- potassium phosphide(0001) surface (P6_3/mmc, no. 194), 5.1 Å film: GGA-PBE VBM depth below vacuum 2.1 eV
- MnFeCo(100) surface (Fmm2, no. 42), 4.1 Å film: GGA-PBE DOS near EF (about ±0.2 eV) 1.041 states/eV per atom, spin polarization near EF -63.00 %, largest on-site spin moment 4.196 Bohr magnetons
- FeCoNi (P3m1): GGA-PBEsol DOS near EF (about ±0.4 eV) 1.232 states/eV per atom, spin polarization near EF -46.16 %, largest on-site spin moment 2.387 Bohr magnetons
- alpha-copper indium diselenide(110) surface, 4.1 Å film: WC (remark: doubtful: it includes the strain energy of another functional's geometry) surface energy 0.4 J/m2
- Ru (Fm-3m): LDA DOS near EF (about ±0.4 eV) 1.060 states/eV per atom
- ordered Mg0.5Zn0.5O (P3m1, no. 156), Fe substituting for Zn (Fe_Zn) (site 2 of 3), 11.1% Fe: HSE (remark: doubtful: the moment doesn't fit the electron count, so bands are partly filled on this k-mesh) calculated maximum gap around the Fermi energy 2.539 eV, calculated electronic gap between occupied and empty levels 0.000 eV, total magnetic moment per cell 4.222 Bohr magnetons, largest on-site spin moment 3.735 Bohr magnetons; vs measured: Mg0.5Zn0.5O (alloy): band gap = 4.5 eV (film)
- Sc2O3, (0001) film, about 7 Å thick: GGA-PBE VBM depth below vacuum 8.3 eV
- R8 silicon (R-3, no. 148), substitutional As (As_Si) (site 2 of 2), 12.5% As: r²SCAN calculated electronic gap between occupied and empty levels 0.000 eV
- La2Cu2In(101) surface (P4/mbm, no. 127), 7.1 Å film: GGA-PBE E_vac − EF 2.9 eV
- C15 HfZn2 (Fd-3m): LDA DOS near EF (about ±0.4 eV) 0.924 states/eV per atom
- alpha-Si3N4 (P31c), Se substituting for N (site 1 of 4), 1 in 16: PBE0@PBE calculated maximum gap around the Fermi energy 3.224 eV, calculated electronic gap between occupied and empty levels 1.990 eV, total magnetic moment per cell 1 Bohr magnetons, largest on-site spin moment 0.195 Bohr magnetons; vs measured: undoped Si3N4 (P31c): optical gap = 5.6 eV (powder, diffuse reflectance edge)
- Cd2SSe (P3m1), (11-20) surface, 4.3 Å film: HSE electron affinity (EA) 3.5 eV
- Ge2CO2 (I-4m2, no. 119), 2D form, 2 layers: LAK calculated Eg^dir 2.262 eV
- In3Al3As5Sb (Cm, no. 8), neutral Al monovacancy (V_Al) (site 2 of 3), 36-atom cell, from the pure elements: GGA-PBE (remark: doubtful) ΔEf 2.8 eV
- scandium(III) telluride (R-3m, no. 166), 2D form, 3 layers: GGA-PBE VBM depth below vacuum 5.2 eV
- ordered Ge0.5Sn0.5O2 (Cmmm, no. 65): MACE-MPA-0+D3(BJ) (machine-learned potential) atomic volume 11 Å³/atom
- FeCo3, (001)-cut slab, about 8 Å thick ({111} on the underlying cubic axes): GGA-PBEsol DOS near EF (about ±0.2 eV) 1.090 states/eV per atom, spin polarization near EF -66.21 %, largest on-site spin moment 2.650 Bohr magnetons
- anatase hafnia(110) surface (I4_1/amd, no. 141), 4.2 Å film: AM05 calculated E_gap 3.0 eV; vs measured: bulk HfO2 (amorphous): band gap = 5.7 eV (electron energy loss spectroscopy)
- TiHfCN(11-20) surface (R3m, no. 160), 4.7 Å film: r²SCAN E_vac − EF 3.5 eV
- Nb3C2I (P-3m1, no. 164), W substituting for Nb (W_Nb) (3-fold site), 8.33% W: GGA-PBEsol DOS near EF (about ±0.4 eV) 0.498 states/eV per atom
- rock salt potassium fluoride(001) surface, 10.6 Å film: SevenNet-l3i5 (machine-learned potential) surface energy 0.2 J/m2
- TeSe (P4/mmm), (110) surface, 11.6 Å film: PBE+D4 DOS near EF (about ±0.2 eV) 0.527 states/eV per atom
- ordered In0.5Ga0.5Se (R3m, no. 160), 2D form, 3 layers: PBE+D3(BJ) cleaving energy 0.3 J/m2
- LiTiO2 (P4/mmm, no. 123): GGA-PBE DOS near EF (about ±0.2 eV) 0.295 states/eV per atom, average Fermi velocity 5.279 10⁵ m/s
- bcc iron(001) surface (Im-3m, no. 229), 17.0 Å film: GGA-PBE calculated E_gap 0.0 eV; vs measured: bulk Fe (Im-3m): band gap = 0 eV (a metal, no gap)
- emplectite (CuBiS2): PBEsol+D3 (remark: doubtful: it includes the strain energy of another functional's geometry) E_f -0.4 eV atom⁻¹; vs measured: formation enthalpy = -138.2 kJ/mol (298 K, EMF)
- Au4In3Sn (Pmm2, no. 25), Ag substituting for Au (Ag_Au) (next to 2 Au, 3 In and 4 Sn), 12.5% Ag: PW91 DOS near EF (about ±0.4 eV) 0.332 states/eV per atom
- Ru2HgSi (P4/mmm, no. 123): PET-OMat-S (machine-learned potential) E_f -0.1 eV atom⁻¹
- Fe2CoNi3 (C2, no. 5): GGA-PBE separation of the closest pair of atoms 2.477 Å
- ScMnAu4(010) surface (C2/m, no. 12), 5.4 Å film: GGA-PBE DOS near EF (about ±0.2 eV) 0.642 states/eV per atom, spin polarization near EF -9.53 %, largest on-site spin moment 4.202 Bohr magnetons
- In2Al5AsSb6 (P1, no. 1), neutral In-on-Sb antisite (In_Sb) (site 5 of 6), 28-atom cell, from the pure elements: r²SCAN (remark: doubtful: it includes the strain energy of another functional's geometry) ΔEf 2.1 eV
- tungsten dioxide (R3m, no. 160), 2D form, 2 layers: HSE06@PBE (remark: doubtful: the step to a band edge, which was taken from another method's bands, may not hold here) electron affinity (EA) 4.5 eV